Simulation summary

[PET-MAD-S 1.6 (machine-learned potential)] SnGe5 in Cm, at 0.5 GPa: mean atomic volume = 25 Å³/atom
[PBEsol] Ti8Ge in I4/mmm, #139, fixed Ti8Sn cell: DOS within ~0.2 eV of EF = 1.322 states/eV per atom
[PET-OMAD-S (machine-learned potential)] Li2V2Se3S in P3m1, #156: bulk modulus = 75 GPa
[r2SCAN] BeCdSnO4 in I-4, #82: calculated band-gap energy = 2.1 eV
[PET-MAD-S 1.6 (machine-learned potential)] CaRh3Ge2 in P6/mmm, #191: C44 = 83.11 GPa, Poisson's ratio (Voigt–Reuss–Hill average) = 0.258, polycrystalline P-wave velocity = 5.649 km s⁻¹, transverse acoustic velocity vT in polycrystalline form = 3.225 km s⁻¹, θD from the mean sound velocity = 413.9 K
[HSE06] CoCr2Se4 in C2/m, #12, (001) in-plane biaxial strain of +3%, no out-of-plane cell relaxation: calculated band-gap energy = 0.0 eV
[LDA] ε-Fe3Ge, under uniaxial strain of +2.4% in the [0001] direction: DOS within ~0.2 eV of EF = 0.988 states/eV per atom, spin polarisation of the electronic states near the Fermi level = -16.55 %, maximum atom-resolved spin moment = 1.988 μ_B [expt.: unstrained Fe3Ge (hexagonal kagome, Mn3Sn type, P63/mmc): ordered moment 2 μB (for Fe)]
[HSE06] Mg2Pb3S3Se2 in Imm2, at 2 GPa: calculated direct gap Eg,dir = 1.161 eV
[PBEsol+SOC] nickel tantalate in P4_2/mnm, #136: calculated band-gap energy = 0.8 eV
[PET-MAD-S 1.6 (machine-learned potential)] WSiC2 in R3m, #160, under uniaxial strain of -0.8% in the [1-100] direction: mean atomic volume = 11 Å³/atom
[LDA] Gd3Pt2AuIn3 in P-62m: DOS within ~0.2 eV of EF = 0.619 states/eV per atom, spin polarisation of the electronic states near the Fermi level = -9.34 %, maximum atom-resolved spin moment = 6.925 μ_B
[PBEsol] Fe3Pt5CoNi in Pm, #6: a = 5.993 angstrom, b-axis lattice constant = 3.671 angstrom, lattice constant c = 6.008 angstrom, D_calc = 15.84 g/cc, mean distance to the closest neighbouring atom = 2.624 angstrom, angle β between the conventional lattice vectors a and c = 90.05 degrees
[HSE06] ZnInGaSe3Te in P1, #1, under uniaxial strain of -2.4% in the [100] direction: mean atomic volume = 28 Å³/atom
[r2SCAN] MnFe5PtNi in Amm2 (remark: doubtful: it includes the strain energy of another functional's geometry): ΔEf = -0.1 eV per atom
[r2SCAN+rVV10] monosilane in I-43m, #217, biaxially strained by -2.4% in the (111) plane (remark: doubtful): hole conductivity effective mass (directional harmonic mean) = 1.218 m0
[LAK] BFN in Fm-3m, #225: net spin moment = 0.5 Bohr magnetons per atom
[PET-OMAD-S (machine-learned potential)] Cu6TiWSe8 in F-43m, #216 (remark: without LO-TO splitting): maximum zone-center phonon frequency (no LO-TO splitting) = 304 cm^-1
[PBEsol] BaHfSb2O8 in C2/m, #12, biaxially strained by -0.75% in the (001) plane: energy difference ΔE with respect to the unstrained lattice = 0.733 meV/atom, average in-plane normal stress (+ tensile, − compressive) = -0.707 GPa
[PBEsol] LaKSeTe in R3m, #160: bulk modulus = 30 GPa
[r2SCAN] Be2SnPbAs4 in I-4, #82: calculated band-gap energy = 0.2 eV
[HSE06+D3(BJ)] phenanthrene (C14H10), under 1 GPa: calculated band-gap energy = 3.5 eV
[r2SCAN] TaNbS4 in P-3m1, #164, biaxially strained by +2% in the (0001) plane: calculated band-gap energy = 0.0 eV
[PBEsol] CaFeSb2 in P4/nmm, #129, under 3 GPa: net spin moment = 0.0 Bohr magnetons per atom
[LDA] MoCo3Si5 in P3m1, #156, fixed MoPt3Si5 cell (remark: doubtful: a control may not isolate what it is meant to, or may not be quite as described): DOS within ~0.2 eV of EF = 0.476 states/eV per atom